Task: estimate the DFT-r2SCAN result for monoclinic Ba₃SbP (P2₁/c, #14).
Answer: fixed-lattice el-ph contribution to dE_g/dT at 300 K -0.59 meV/K, electron-phonon zero-point renormalization of the band gap (fixed lattice) -123 meV and phonon-induced band gap shift at 300 K (fixed lattice, including zero-point motion) -251 meV

Q: What does DFT-r2SCAN give for rhombohedral MgZnTeSe (R3m, #160)?
A: The fixed-lattice el-ph contribution to dE_g/dT at 300 K is -0.56 meV/K, the electron-phonon zero-point renormalization of the band gap (fixed lattice) is -78 meV and the phonon-induced band gap shift at 300 K (fixed lattice, including zero-point motion) is -208 meV.

Task: estimate the DFT-r2SCAN result for GaAl3N4 (Pmn21).
Answer: thermal expansion contribution to the band gap temperature coefficient at 300 K -0.08 meV/K, ΔE_g from zero-point lattice expansion -67 meV and thermal expansion contribution to the band gap renormalization at 300 K (including zero-point expansion) -76 meV

Task: estimate the DFT-r2SCAN result for 4H-SiC.
Answer: thermal expansion contribution to the band gap temperature coefficient at 300 K -0.01 meV/K, ΔE_g from zero-point lattice expansion -6 meV and thermal expansion contribution to the band gap renormalization at 300 K (including zero-point expansion) -7 meV

Q: What does DFT-r2SCAN give for monoclinic InGa₇N₈ (Cm, #8)?
A: The dE_g/dT at 300 K is -0.34 meV/K, the band gap ZPR is -218 meV, the E_g(300 K) − E_g(static lattice) is -273 meV, the change in band gap from 0 to 300 K is -55 meV and the orientationally averaged clamped-ion permittivity is 5.70.

Q: What does DFT-r2SCAN give for monoclinic YAl₇N₈ (Cm, #8)?
A: The dE_g/dT at 300 K is -0.76 meV/K, the band gap ZPR is -509 meV, the E_g(300 K) − E_g(static lattice) is -632 meV, the change in band gap from 0 to 300 K is -123 meV and the orientationally averaged clamped-ion permittivity is 4.60.

Task: estimate the DFT-r2SCAN result for Mg2Si (Fm-3m).
Answer: dE_g/dT at 300 K -0.12 meV/K, band gap ZPR -35 meV, E_g(300 K) − E_g(static lattice) -56 meV, change in band gap from 0 to 300 K -21 meV and orientationally averaged clamped-ion permittivity 12.80
In experiments on it, the electronic permittivity is 13.3 (300 K, quoted from Madelung's handbook).

Q: What does DFT-r2SCAN give for cubic Mg₃ZnSe₄ (P4̄3m, #215)?
A: The dE_g/dT at 300 K is -0.76 meV/K, the band gap ZPR is -151 meV, the E_g(300 K) − E_g(static lattice) is -305 meV, the change in band gap from 0 to 300 K is -154 meV and the orientationally averaged clamped-ion permittivity is 4.70.

Task: estimate the DFT-r2SCAN result for monoclinic AgAuP₃ (C2/m, #12) (remark: By 300 K the gap moves by over half of itself, which is too much for a theory of second order).
Answer: thermal expansion contribution to the band gap temperature coefficient at 300 K 0.15 meV/K, ΔE_g from zero-point lattice expansion 26 meV and thermal expansion contribution to the band gap renormalization at 300 K (including zero-point expansion) 57 meV

Q: What does DFT-r2SCAN give for trigonal BaSb₂O₆ (P3̄1m, #162)?
A: The dE_g/dT at 300 K is -1.15 meV/K, the band gap ZPR is -564 meV, the E_g(300 K) − E_g(static lattice) is -770 meV, the change in band gap from 0 to 300 K is -206 meV and the orientationally averaged clamped-ion permittivity is 3.20.

Task: estimate the DFT-r2SCAN result for wurtzite BP (P6₃mc, #186).
Answer: thermal expansion contribution to the band gap temperature coefficient at 300 K 0.03 meV/K, ΔE_g from zero-point lattice expansion 36 meV and thermal expansion contribution to the band gap renormalization at 300 K (including zero-point expansion) 38 meV

Q: What does DFT-r2SCAN give for monoclinic Li₂In₂SiS₆ (Cc, #9)?
A: The fixed-lattice el-ph contribution to dE_g/dT at 300 K is -0.86 meV/K, the electron-phonon zero-point renormalization of the band gap (fixed lattice) is -203 meV and the phonon-induced band gap shift at 300 K (fixed lattice, including zero-point motion) is -377 meV.

Task: estimate the DFT-r2SCAN result for rhombohedral Al₄C₃ (R3̄m, #166).
Answer: dE_g/dT at 300 K -0.36 meV/K, band gap ZPR -245 meV, E_g(300 K) − E_g(static lattice) -301 meV, change in band gap from 0 to 300 K -56 meV and orientationally averaged clamped-ion permittivity 7.20

Task: estimate the DFT-r2SCAN result for Ga3AlN4 (Cm).
Answer: dE_g/dT at 300 K -0.43 meV/K, band gap ZPR -292 meV, E_g(300 K) − E_g(static lattice) -360 meV, change in band gap from 0 to 300 K -68 meV and orientationally averaged clamped-ion permittivity 5.10

Task: estimate the DFT-r2SCAN result for rhombohedral Sn₃GeTe₄ (R3m, #160).
Answer: fixed-lattice el-ph contribution to dE_g/dT at 300 K -0.01 meV/K, electron-phonon zero-point renormalization of the band gap (fixed lattice) -9 meV and phonon-induced band gap shift at 300 K (fixed lattice, including zero-point motion) -11 meV

Task: estimate the DFT-r2SCAN result for Föppl-structure Li₂O₂.
Answer: fixed-lattice el-ph contribution to dE_g/dT at 300 K -0.84 meV/K, electron-phonon zero-point renormalization of the band gap (fixed lattice) -1059 meV and phonon-induced band gap shift at 300 K (fixed lattice, including zero-point motion) -1149 meV